Computed values

α-quartz SiO2 [P3121] was studied in RPBE, where its calculated smallest direct gap equals 6.242 eV. As measured, SiO2 (P42/mnm) has an optical gap of 8.75 eV (single crystal, 290 K, optical absorption threshold).
Within PBE, an atomically thin sheet of SnGeSe4 (+1.2% in-plane biaxial strain) is found to have a calculated smallest direct gap of 0.472 eV.
Within PBE0, Na2O [Pn-3m] is found to have a calculated smallest direct gap of 2.508 eV.
Within PBEsol, 6H-SiC [No. 186] ((11-20) biaxial strain, ε∥ = +2.4%, ε⊥ = 0) is found to have a calculated smallest direct gap of 2.918 eV. In experiments on unstrained SiC (3C, F-43m), the smallest direct gap is 5.8 eV (X5v-X1c critical point transition, assigned with band calculation, reflectivity).
monoclinic HfO2 was studied in LAK, where its calculated smallest direct gap equals 4.870 eV. Experimentally, it has a smallest direct gap of 5.61 eV (monoclinic, powder, 300 K, diffuse reflectance).
HgCdS2 [No. 115] (+2% uniaxial deformation along [110], cell otherwise fixed) was studied in PBEsol (remark: doubtful: the gap is so narrow that the bands may be crossed or inverted), where its calculated smallest direct gap equals 0.135 eV.
ZnTe [F-43m] (-4.5% uniaxial strain along [110], other dimensions held) was studied in PBE0, where its calculated smallest direct gap equals 2.600 eV. When unstrained ZnTe (F-43m) is measured, the band gap is 2.39 eV (2 K).
Within PW91, ZrHfSrBaO6 [No. 216] is found to have a calculated smallest direct gap of 3.334 eV.
Within GW (G0W0 from LDA), cubic TiSrO3 (biaxial ε∥ = -2%, (001) plane) is found to have a calculated smallest direct gap of 3.858 eV. In experiments on unstrained TiSrO3 (cubic perovskite, Pm-3m), the smallest direct gap is 3.75 eV (Γ-Γ).
ZnMgO2 [No. 6] was studied in GLLB-SC, where its calculated smallest direct gap equals 3.819 eV. Experiment gives ZnMgO2 (alloy, P63mc) a band gap of 4.5 eV (film).
Within HSEsol, Mg3Sb2 [No. 164] (biaxial ε∥ = -1.5%, (0001) plane) is found to have a calculated smallest direct gap of 1.973 eV.
Within r²SCAN+rVV10, NaSrIn3P4 [P-43m] is found to have a calculated smallest direct gap of 0.613 eV.
AlInSc2N4 [No. 47] (at 10 GPa) was studied in HSE06, where its calculated smallest direct gap equals 1.962 eV.
An atomically thin sheet of HfSeTe (+6% in-plane biaxial strain) was studied in HSE06, where its calculated smallest direct gap equals 1.563 eV.
Within HSE06, antifluorite Li2S is found to have a calculated smallest direct gap of 5.305 eV.
Within r²SCAN+rVV10, Ga2NBr [No. 187] is found to have a calculated smallest direct gap of 0.938 eV.